Crystal; Symmetry; Case; Functional; Result; experiment
Cu2Se2SiTe2Zn; Fmm2; uniaxial strain ∥ [001]: +1%; hybrid DFT (HSE06); "calculated lowest direct band-gap energy E_dir 1.071 eV; E_strained − E_unstrained 0.377 meV atom⁻¹; uniaxial stress (tension positive) 0.533 GPa"; -
LiVOsSi; F-43m; -; PBE0; calculated lowest direct band-gap energy E_dir 2.267 eV; -
AlNi2SbZr2; I-42d; -; DSH; calculated lowest direct band-gap energy E_dir 0.320 eV; -
Ca2SSe2Sr; Immm; (001) in-plane biaxial strain of -2.4%; QSGW; calculated lowest direct band-gap energy E_dir 4.633 eV; -
SrAgSCl; P4/nmm; -; DFT (PBEsol); calculated lowest direct band-gap energy E_dir 1.239 eV; -
CdN2Si; I-42d; P = 6 GPa; M06-HF; calculated lowest direct band-gap energy E_dir 10.52 eV; -
ε-indium monoselenide; -; [1-100], [0001] shear strain component = +1.12%; HSE06+D3; "calculated lowest direct band-gap energy E_dir 1.226 eV; E_strained − E_unstrained 0.065 meV atom⁻¹; τ_shear 0.063 GPa"; unstrained InSe (P-6m2): band gap = 1.31 eV (4 K, near-band-edge photoluminescence peak)
lithium zinc phosphide; F-43m; P = 12 GPa; hybrid DFT (HSE06); calculated lowest direct band-gap energy E_dir 3.336 eV; -
ordered In0.25Ga0.75N; Pmm2; -; HSEsol; calculated lowest direct band-gap energy E_dir 1.981 eV; In0.25Ga0.75N (alloy, P63mc): band gap = 2.55 eV (film, 105 nm, 295 K, optical transmission)
BaP2SrZn; Cmc2_1; -; TASK; calculated lowest direct band-gap energy E_dir 1.739 eV; -
chalcopyrite ZnSiP2; I-42d; +2% biaxial strain in the (100) plane; DFT (r2SCAN); calculated lowest direct band-gap energy E_dir 1.682 eV; unstrained ZnSiP2 (chalcopyrite, I-42d): smallest direct gap = 2.96 eV (298 K, at Gamma)
gallium(II) sulfide; R-3m; -; DFT (LDA); calculated lowest direct band-gap energy E_dir 1.352 eV; GaS (3-layer polytype, R-3m): band gap = 2.55 eV (film, room-temperature photoluminescence)